Crystal, Space group, System, Theory, Remark, Estimated energy of Ce³⁺'s 5d-4f emission [eV]
CaZn(SO₄)₂, "C2/m, no. 12", -, "an estimate of Ce³⁺'s light (r2SCAN+U ΔSCF and a learned potential's force constants, scaled to measurement)", -, 3.90
vaterite LuBO3, C2/c, -, "an estimate of Ce³⁺'s light (r2SCAN+U ΔSCF and a learned potential's force constants, scaled to measurement)", -, 3.16
CaLa₅Si₁₂ON₂₁, "P1, no. 1", -, "an estimate of Ce³⁺'s light (r2SCAN+U ΔSCF and a learned potential's force constants, scaled to measurement)", -, 2.34
LaYO₂F₂, "R3m, no. 160", -, "an estimate of Ce³⁺'s light (r2SCAN+U ΔSCF and a learned potential's force constants, scaled to measurement)", -, 3.18
Cs₂CaH₄, "I4/mmm, no. 139", -, "an estimate of Ce³⁺'s light (PBEsol ΔSCF and a learned potential's force constants, scaled to measurement)", -, 2.10
K₃YH₆, "P2₁/c, no. 14", -, "an estimate of Ce³⁺'s light (r2SCAN+U ΔSCF and a learned potential's force constants, scaled to measurement)", -, 1.92
Gd₅Sc₃O₁₂, "R3̄, no. 148", site: Gd1, "an estimate of Ce³⁺'s light (PBEsol ΔSCF and a learned potential's force constants, scaled to measurement)", -, 1.93
Ca₁₈Ac₉P₈NBr₃₆, "P3m1, no. 156", -, "an estimate of Ce³⁺'s light (r2SCAN+U ΔSCF and a learned potential's force constants, scaled to measurement)", -, 1.88
Ba4SrH4(CN2)3, P4/mbm, -, "an estimate of Ce³⁺'s light (PBEsol ΔSCF and a learned potential's force constants, scaled to measurement)", -, 1.26
K₂Y₃BO₄N₂, "R3̄m, no. 166", -, "an estimate of Ce³⁺'s light (PBEsol ΔSCF and a learned potential's force constants, scaled to measurement)", -, 2.26
BaSi₂O₂N₂, "P2₁/c, no. 14", -, "an estimate of Ce³⁺'s light (r2SCAN+U ΔSCF and a learned potential's force constants, scaled to measurement)", -, 3.35
Li₂Ba₂Mg₂Al₂GeSiN₈, "C2, no. 5", -, "an estimate of Ce³⁺'s light (PBEsol ΔSCF and a learned potential's force constants, scaled to measurement)", -, 1.95
Gd₂O(CO₃)₂, "P321, no. 150", -, "an estimate of Ce³⁺'s light (PBEsol ΔSCF and a learned potential's force constants, scaled to measurement)", in a strongly distorted host, 3.35
GdO(OH), "P2₁/m, no. 11", -, "an estimate of Ce³⁺'s light (PBEsol ΔSCF and a learned potential's force constants, scaled to measurement)", -, 3.01
CaLaAlGeN4, P21, -, "an estimate of Ce³⁺'s light (PBEsol ΔSCF and a learned potential's force constants, scaled to measurement)", -, 2.19
LiGd₂SiB₃O₁₀, "Pc, no. 7", -, "an estimate of Ce³⁺'s light (r2SCAN+U ΔSCF and a learned potential's force constants, scaled to measurement)", -, 3.22
LaAlBr6, Pnna, -, "an estimate of Ce³⁺'s light (r2SCAN+U ΔSCF and a learned potential's force constants, scaled to measurement)", -, 3.39
La₃YO₆, "Ibca, no. 73", -, "an estimate of Ce³⁺'s light (r2SCAN+U ΔSCF and a learned potential's force constants, scaled to measurement)", -, 1.74
Rb₅Gd₂Sc₃O₁₀, "C2/m, no. 12", -, "an estimate of Ce³⁺'s light (r2SCAN+U ΔSCF and a learned potential's force constants, scaled to measurement)", -, 1.62
Sr₃Lu(BO₃)₃, "P6₃mc, no. 186", -, "an estimate of Ce³⁺'s light (r2SCAN+U ΔSCF and a learned potential's force constants, scaled to measurement)", in a strongly distorted host, 2.71
Sr₃Si₂O₇, "P2₁/c, no. 14", -, "an estimate of Ce³⁺'s light (r2SCAN+U ΔSCF and a learned potential's force constants, scaled to measurement)", -, 2.99
Ca₂GaAl₃O₈, "Pm, no. 6", -, "an estimate of Ce³⁺'s light (r2SCAN+U ΔSCF and a learned potential's force constants, scaled to measurement)", -, 2.99
Gd2Si2O7, P-1, -, "an estimate of Ce³⁺'s light (r2SCAN+U ΔSCF and a learned potential's force constants, scaled to measurement)", -, 3.30
BaMg3GeN4, I4/m, -, "an estimate of Ce³⁺'s light (r2SCAN+U ΔSCF and a learned potential's force constants, scaled to measurement)", -, 2.02